{"formula": "In2SbBi", "sg": "P4mm", "xc": "LDA", "lowest q = 0 optical phonon frequency ν_opt (minus sign if imaginary) [cm⁻¹]": 43.64}
{"formula": "GeSnS2Se2", "case": "2D form, -1.2% uniaxial strain along the shortest lattice vector", "xc": "r²SCAN", "E_vac − E_VBM [eV]": 6.13}
{"formula": "monoclinic CaC2-III", "xc": "LDA", "structural energy difference relative to the I4/mmm form [meV per atom]": -6.16}
{"formula": "TiZrBa2O6", "sg": "Fm-3m", "case": "uniaxial [110] strain of -1.5%, laterally clamped", "xc": "LDA", "effective mass of electrons [m_0]": 0.55}
{"formula": "Cd3PSb", "sg": "Pmm2", "case": "+1% equibiaxial strain in (001)", "xc": "PBEsol", "first-shell Cd bond distance (max.) [Å]": 3.469, "out-of-plane strain normal to (001) [%]": -1.094}
{"formula": "Pd5CoFe2", "sg": "P4/mmm", "case": "+0.75% equibiaxial strain in (100)", "xc": "PBEsol", "V/N [Å^3/atom]": 13.6}
{"formula": "tetrataenite (FeNi)", "case": "+0.5% [100] uniaxial strain", "xc": "LDA", "calculated bandgap energy [eV]": 0.00}
{"formula": "ScSi2NbO8", "sg": "I-4m2", "xc": "PBE", "formation energy per atom [eV atom⁻¹]": -2.85}
{"formula": "Al9CuAgIr", "sg": "P4mm", "xc": "PBE", "V/N [Å^3/atom]": 15.5}
{"formula": "IrNiGe", "sg": "Amm2", "xc": "MACE-MPA-0 (machine-learned potential)", "bulk modulus B_0 [GPa]": 211}
{"formula": "WN", "sg": "P6_3mc", "measured": "WN (P-6m2): bulk modulus = 342 GPa (powder, hydrostatic volume compression)", "xc": "LDA", "bulk modulus B_0 [GPa]": 335}
{"formula": "AlNb3C2", "sg": "P6_3/mmc", "xc": "PBE", "volumetric mass density [g/cm³]": 6.747, "avg. NN distance r_NN [Å]": 2.308, "unit cell dimension a [Å]": 3.124, "unit cell dimension c [Å]": 19.21, "first-shell ⟨d⟩ at the Nb site [Å]": 2.210}